Bi4S3Te3 [C2/m], sheet, 2 layers; PBE+D3(BJ); electron affinity 4.97 eV
GaIn3N4(010) [Cm, No. 8], slab thickness = 3.4 Å; DFT-PBEsol; electron affinity 4.22 eV
SnPtSe4 [P2/c], sheet, 2 layers; DFT (LDA); electron affinity 5.05 eV
layered hexagonal AlN [P63/mmc], (11-20) surface, 6.6 Å film; RPBE; electron affinity 2.64 eV [observed: AlN (wurtzite, P63mc): electron affinity = 1.9 eV (298 K)]
zinc-blende silicon carbide(110), H-terminated 10.8 Å slab; AM05; electron affinity 3.29 eV
γ-InSe [R3m], sheet, 1 layer; DFT (LDA); electron affinity 4.75 eV [observed: InSe (layered, R3m): electron affinity = 4.45 eV (few layers)]
Sn2GeSi [P3m1], (11-20) surface, 8.6 Å film, hydrogen-capped; DFT-PBEsol; electron affinity 3.51 eV
HfO6Sr2Ti(100) [I4/m, No. 87], slab thickness = 8.5 Å; DFT-PBE; electron affinity 3.14 eV
zinc-blende indium(III) nitride(110), slab thickness = 7.1 Å; DFT-PBE; electron affinity 4.65 eV [observed: InN (P63mc): electron affinity = 5.8 eV (approximate)]
Al2CS [P3m1], (11-20) surface, 6.9 Å film; DFT-PBE; electron affinity 3.32 eV
GaInP2(110) [Pmn21, No. 31], slab thickness = 10.7 Å; DFT-PBE; electron affinity 3.46 eV
hafnium orthosilicate (HfSiO4) [Cmmm, No. 65], (010) surface plane, slab thickness = 6.6 Å; DFT-PBE; electron affinity 5.15 eV
thortveitite-type indium germanate(110), slab thickness = 16.0 Å; HSE06@PBE; electron affinity 5.60 eV
Cd3SSeTe [P3m1], (11-20) surface, 6.5 Å film; DFT-PBEsol; electron affinity 4.04 eV
SSeW, nitrogen atom occupying a sulfur lattice site in a sheet, 1 out of 12; DFT-HSE06; electron affinity 5.02 eV
Tl2O [R-3m], sheet, 4 layers; r2SCAN+D3(BJ); electron affinity 3.85 eV
wurtzite gallium(III) arsenide(10-10), slab thickness = 13.9 Å; PBE0@PBE; electron affinity 3.45 eV [observed: GaAs (cubic, F-43m): electron affinity = 4.07 eV]
Ga2InP2Sb(100) [I-4m2, No. 119], slab thickness = 4.1 Å; DFT-PBEsol; electron affinity 3.98 eV
ReS3TeV [Pmn21, No. 31], sheet, thickness of 2 layers; PBE+rVV10L (remark: doubtful); electron affinity 3.83 eV
zinc-blende AlP [F-43m], (110) surface, 7.7 Å film; DFT-r2SCAN; electron affinity 4.35 eV
fluorite-type strontium fluoride(111), slab thickness = 10.1 Å; PBEsol+D3(BJ); electron affinity 1.41 eV
titania (TiO2) [Pnma, No. 62], (001) surface plane, slab thickness = 18.0 Å; SCAN; electron affinity 3.87 eV [observed: TiO2 (rutile, P42/mnm): electron affinity = 4 eV]
hafnium silicon selenide (HfSiSe) [P4/nmm, No. 129], (100) surface plane, slab thickness = 7.2 Å; DFT-PBEsol; electron affinity 4.57 eV
lithium gallium sulfide (LiGaS2) [P3m1, No. 156], (11-20) surface plane, slab thickness = 3.8 Å; PBE0@PBE; electron affinity 2.66 eV
MgO2Zn(11-20) [P3m1, No. 156], slab thickness = 8.2 Å; PBE0@PBE; electron affinity 3.06 eV
calcium telluride (CaTe), (110) film, thickness ≈ 9 Å, Cd substituted for the outermost Ca; DFT-PBE; electron affinity 5.21 eV
AsGaInSb(11-20) [P3m1, No. 156], slab thickness = 8.6 Å; DFT-PBEsol; electron affinity 3.90 eV
Bi2MnTe4 [R-3m, No. 166], sheet, 1 ML; vdW-DF-C09; electron affinity 4.07 eV
GeO4Si(100) [Cmmm, No. 65], slab thickness = 6.1 Å; DFT-PBEsol; electron affinity 4.94 eV
MoS2Te2W [Cm, No. 8], sheet, 1 ML; DFT (LDA) (remark: doubtful); electron affinity 4.92 eV
SnSSe [Imma], (110) surface, 8.0 Å film; DFT-r2SCAN; electron affinity 5.05 eV
GaInSe2, sheet; rSCAN; electron affinity 4.30 eV